Calculated properties

We ran DFT (LDA) on MgMnTe2 (P-4m2) (+2.4% [001] uniaxial strain) and found that its maximum spin magnetic moment on a single atom is 3.989 μ_B.

When HfP2S6 (Fdd2) ((001) plane strained biaxially by -1%) is calculated with TPSS (remark: doubtful), the conduction-band effective mass is 1.92 mₑ.

When Zn6S4TeSe (R3) is calculated with PBE+D3, the directionally averaged hole effective mass (harmonic mean) is 0.372 mₑ.

We ran DFT (r2SCAN) on ScInGa2O6 (R3) ((0001) plane strained biaxially by +1.5%) and found that its volume is 11.1 A^3/atom.

In experiments on OsP2 (Pnnm), the formation enthalpy is -31.5 kcal/mol (298 K). When marcasite-type osmium diphosphide (Pnnm) is calculated with DFT-PBEsol, the E_f is -0.60 eV atom⁻¹.

When MnPtSn (F-43m) is measured, the volume is 20.48 Å³/atom (diffraction). We ran DFT-PBE on half-Heusler MnPtSn and found that its volume is 20.5 A^3/atom.

We ran MACE-MPA-0 (machine-learned potential) on TaW (Cmmm) and found that its volume is 17.0 A^3/atom.

We ran DFT-PBE on gallium arsenide (P63/mmc) and found that its D(E) averaged from about 0.2 eV below to about 0.2 eV above E_F is 0.469 states/eV per atom, its avg. Fermi velocity v_F is 7.672 10⁵ m/s and its total energy per atom referenced to the zinc-blende (B3) structure is 357.8 meV per atom.

We ran DFT (LDA) on P2OSe2 (P4/nmm) and found that its E_f is -0.22 eV atom⁻¹.

When NaSbTe2 (R-3m) (+3.6% uniaxial strain along [0001]) is calculated with PBE+D3(BJ), the directionally averaged hole effective mass (harmonic mean) is 0.624 mₑ, the E(ε) − E(0) is 3.917 meV per atom and the σ (uniaxial, tension positive) is 1.159 GPa.

When WHf2TiS5Se3 (Pm) is calculated with PBE+D3(BJ), the E_f is -1.10 eV atom⁻¹.

We ran DFT-PBE on a sheet of WMoTe4 (remark: without LO-TO splitting) and found that its highest optical phonon frequency at Γ is 276 1/cm.

We ran DFT (r2SCAN) on spinel nickel germanate (remark: doubtful) and found that its conduction-band effective mass is 0.95 mₑ.

When InGa2AlP4 (Pm) (-2% [001] uniaxial strain) is calculated with DFT (LDA), the directionally averaged hole effective mass (harmonic mean) is 0.257 mₑ.

When GaAl6SbAs6 (Cm) is calculated with PET-MAD-S 1.6 (machine-learned potential), the lowest q = 0 optical phonon frequency ν_opt (minus sign if imaginary) is 60.37 1/cm.

We ran PET-OMat-S (machine-learned potential) on YScInN3 (I4mm) (biaxially strained by +4.5% in the (110) plane, cell otherwise fixed) and found that its E(ε) − E(0) is 50.29 meV per atom and its average in-plane normal stress (+ tensile, − compressive) is 11.57 GPa.

We ran PW91 on a sheet of Mo3Se5S (-0.75% biaxial strain in its plane) and found that its E(ε) − E(0) is 1.718 meV per atom and its average in-plane stress (tensile positive) is -1.081 N/m.

When CoCu (C2/m) is calculated with MACE-MPA-0 (machine-learned potential), the G_H is 69.01 GPa, the polycrystalline Young's modulus (Hill) is 180.7 GPa, the Poisson's ratio (Voigt–Reuss–Hill average) is 0.309, the longitudinal sound speed in the polycrystalline material is 5.302 km/s, the polycrystalline transverse sound velocity is 2.788 km/s and the Debye characteristic temperature from elastic data is 411.8 K.

When Nb5TiN6 (P-3m1) is calculated with r²SCAN+SOC (remark: doubtful: it includes the strain energy of another functional's geometry), the E_f is -1.25 eV atom⁻¹.

When NdLiOS (P4/nmm) is calculated with DFT-PBE, the total magnetic moment per atom is 0.75 μB per atom.

We ran rev-vdW-DF2 on AlB3N3P (Imm2) (under an applied pressure of 1.5 GPa) and found that its lattice parameter a is 5.698 angstrom, its b-axis lattice constant is 6.231 angstrom, its cell parameter along the c axis is 4.955 angstrom, its crystal density is 2.499 g cm⁻³, its average nearest-neighbour interatomic distance is 1.549 angstrom and its min. N–1NN distance is 1.446 angstrom.

When B3NP2 (Imm2) ((100) plane strained biaxially by +1%) is calculated with HSE06@PBE, the theoretical VBM–CBM gap is 1.44 eV.

We ran DFT-PBEsol on Ga3Al2InN6 (P31m) and found that its directionally averaged hole effective mass (harmonic mean) is 0.495 mₑ, its G_H is 100.2 GPa, its polycrystalline Young's modulus (Hill) is 254.2 GPa, its single-crystal elastic constant C11 is 329.4 GPa and its single-crystal elastic constant C12 is 125.4 GPa.

We ran PET-MAD-S 1.6 (machine-learned potential) on ordered Mg0.5Cd0.5Te (P3m1) ((0001) plane strained biaxially by +1.5%) and found that its volume is 35.1 A^3/atom.